Computed values

r2SCANh gives α-Sr2CrO4 (space group No. 139) a magnetic moment per atom of 0.0 μB/atom.
HSE06 predicts that Be3SiS5 (space group P63mc) has a theoretical electronic band gap of 3.0 eV.
r2SCAN+DMFT at 600 K with a fixed double counting predicts that rhombohedral HfTi2C2 (space group No. 166) has a relative DMFT spectral weight of the magnetic ions at the poorer gap edge (taken as 0 for no gap or a gap set by a wide band) of 0.00 %.
OFR2 gives monoclinic NiPd4Au6 (space group No. 12) a mean atomic volume of 16 Å³ per atom.
r2SCAN+rVV10 predicts that K2Mg3SiAs4 (space group C222) has a theoretical electronic band gap of 1.3 eV.
r2SCAN gives triclinic Ca3YAlSb4 (space group No. 1) (nonmagnetic calculation) a mean atomic volume of 30 Å³ per atom.
r2SCAN+U predicts that orthorhombic iron phosphate (FePO4) (space group No. 61) has a bulk elastic modulus of 7 GPa. In experiments on FePO4 (P3121), the bulk modulus is 24.2 GPa (high-pressure neutron powder diffraction).
r2SCAN+rVV10 predicts that hexagonal bismuth ferrite (BiFeO3) (space group No. 185) has a G of 53 GPa and an E-modulus of 143 GPa.
r2SCAN gives hexagonal Nb9PdAs7 (space group No. 174) a bulk elastic modulus of 181 GPa.
r2SCAN predicts that orthorhombic Th2IrCd (space group No. 63) has a theoretical density of 11.91 g/cm3, a cohesive energy of 5.49 eV per atom and a D(E_F) of 0.844 per eV per atom.
r2SCAN predicts that monoclinic ordered NiGe0.25Si0.75 (space group No. 6) has a mean atomic volume of 12 Å³ per atom.
r2SCAN gives tetragonal AcNbO4 (space group No. 88) a bulk elastic modulus of 110 GPa.